Calculated properties

bismuthinite (Bi2S3) (space group Pnma)
functional: r2SCAN
polycrystalline Young's modulus E: 33.5 GPa
isotropic Poisson's ratio: 0.299
elastic modulus C11: 28.6 GPa
elastic modulus C12: 15.9 GPa
elastic modulus C13: 13.5 GPa
elastic modulus C33: 58.0 GPa
experimental value: Young's modulus 41.5 GPa

alpha-WB (space group I41/amd)
functional: r2SCAN
polycrystalline Young's modulus E: 551 GPa
isotropic Poisson's ratio: 0.248
elastic modulus C11: 599 GPa
elastic modulus C12: 244 GPa
elastic modulus C13: 242 GPa
elastic modulus C33: 622 GPa
experimental value: WB (β, orthorhombic Bf CrB-type, Cmcm): Young's modulus 608 GPa

Pb5Ge3O11 (space group P3, no. 143)
functional: r2SCAN
polycrystalline Young's modulus E: 56.3 GPa
isotropic Poisson's ratio: 0.232
elastic modulus C11: 67.6 GPa
elastic modulus C12: 24.5 GPa
elastic modulus C13: 12.9 GPa
elastic modulus C33: 80.3 GPa
experimental value: Poisson's ratio 0.249 (trigonal, single crystal, 298 K, Hill average of single-crystal constants, adiabatic, ultrasonic pulse), C11 68 GPa (298 K, ultrasonic), C12 25.7 GPa (298 K, ultrasonic), C13 18.9 GPa (298 K, ultrasonic), C33 93 GPa (298 K, ultrasonic pulse superposition)

cubic Cs2AgBiCl6
functional: r2SCAN
polycrystalline Young's modulus E: 27.6 GPa
elastic modulus C11: 45.8 GPa
elastic modulus C12: 19.0 GPa
elastic modulus C13: 19.0 GPa
elastic modulus C33: 45.8 GPa
elastic modulus C44: 8.7 GPa
experimental value: C11 42.8 GPa (single crystal, 293 K, Brillouin light scattering), C12 21.2 GPa (single crystal, 293 K, Brillouin light scattering), C44 8.55 GPa (single crystal, 293 K, Brillouin light scattering)

fluorite-type AuGa2
functional: r2SCAN
polycrystalline Young's modulus E: 53.0 GPa
isotropic Poisson's ratio: 0.398
elastic modulus C11: 102 GPa
elastic modulus C12: 78.7 GPa
elastic modulus C13: 78.7 GPa
elastic modulus C33: 102 GPa

sillenite-type Bi12TiO20
functional: r2SCAN
polycrystalline Young's modulus E: 81.2 GPa
elastic modulus C11: 126 GPa
elastic modulus C33: 126 GPa
elastic modulus C44: 23.6 GPa
elastic modulus C66: 23.6 GPa
experimental value: C11 125 GPa (295 K), C44 24 GPa (295 K)

pyrite-type RuO2
functional: r2SCAN
polycrystalline Young's modulus E: 397 GPa
isotropic Poisson's ratio: 0.252
elastic modulus C11: 450 GPa
elastic modulus C33: 450 GPa
elastic modulus C44: 174 GPa
elastic modulus C66: 174 GPa
experimental value: C44 144 GPa (cubic Pa-3, Brillouin scattering)

WB4 (space group P63/mmc, no. 194)
functional: r2SCAN
polycrystalline Young's modulus E: 551 GPa
elastic modulus C11: 584 GPa
elastic modulus C12: 115 GPa
elastic modulus C13: 102 GPa
elastic modulus C33: 1018 GPa
elastic modulus C44: 173 GPa